Computed values

CdPb4Se2Te3 [C2/m], under 1.5 GPa by r2SCAN => theoretical electronic band gap 0.51 eV
SiH2Br2 [C2/c] by HISS => theoretical electronic band gap 6.72 eV
YCdAl4 [F-43m] by HSE06 => theoretical electronic band gap 0.00 eV
HfCuIr2Co2Al2 [P-4m2], +1.5% biaxial strain in the (001) plane by PBEsol => theoretical electronic band gap 0.00 eV
zinc germanium phosphide [Pmn21] by HSE06 => theoretical electronic band gap 0.63 eV; vs measured: ZnGeP2 (chalcopyrite, I-42d): band gap = 2.2 eV (0 K, direct)
Pd4Cd3Al [I4/mmm] by HSE12s => theoretical electronic band gap 0.00 eV
VTi2Si3C6 [P3m1], +2% strain along [11-20], no Poisson relaxation by PBEsol => theoretical electronic band gap 0.00 eV
polonium [P3221] by PBEsol+SOC (remark: doubtful: it relaxed to a cell whose proportions differ from the given one's by over 8%) => theoretical electronic band gap 0.00 eV; vs measured: Po (Pm-3m): band gap = 0 eV (metallic, no gap)
ordered Hf0.25Zr0.75Si2 [Cm], Cm-type ordering by r2SCAN => theoretical electronic band gap 0.00 eV
YSb2O4Cl [P4/mmm] by HSE06 => theoretical electronic band gap 1.63 eV
ordered Sn0.2Ge0.8S0.6Te0.4 [R3m], under biaxial strain of +2.4% in the (0001) plane, other dimensions fixed by PBEsol => theoretical electronic band gap 0.35 eV
Li14Mn2O9 [P-3], +2% biaxial strain in the (0001) plane by HISS => theoretical electronic band gap 4.79 eV
GeSeS [P4/mbm] by mBEEF => theoretical electronic band gap 0.00 eV
KGaTe2 [I-42d], at the lattice parameters of AgGaTe2 by TM => theoretical electronic band gap 2.08 eV
CrV2WN4 [P-6m2] by LDA => theoretical electronic band gap 0.00 eV
C12H12N2Te2 [P-1] by r2SCAN => theoretical electronic band gap 1.57 eV
V3Cr3Sb2 [R32] by MGGAC => theoretical electronic band gap 0.00 eV
ordered W0.5Mo0.5S1.5Te0.5, nanosheet, under an in-plane biaxial strain of +1.6% by HSE06@PBE => theoretical electronic band gap 1.56 eV
C6H8N2O4S [P21/m] by HSE12 => theoretical electronic band gap 5.09 eV
ScVB2O6 [R-3] by GW (G₀W₀@r2SCAN) => theoretical electronic band gap 3.01 eV
BaTaNO2 [P4/mmm] by GW (G₀W₀@PBE) => theoretical electronic band gap 0.89 eV; vs measured: BaTaNO2 (alloy, Pm-3m): band gap = 1.87 eV (diffuse reflectance)
HgInPS [R3m] by HSE06 => theoretical electronic band gap 0.91 eV
PbZnSeTe [P3m1] by PBEsol => theoretical electronic band gap 0.44 eV
KCdPS4 [I-4] by HSE06 => theoretical electronic band gap 3.85 eV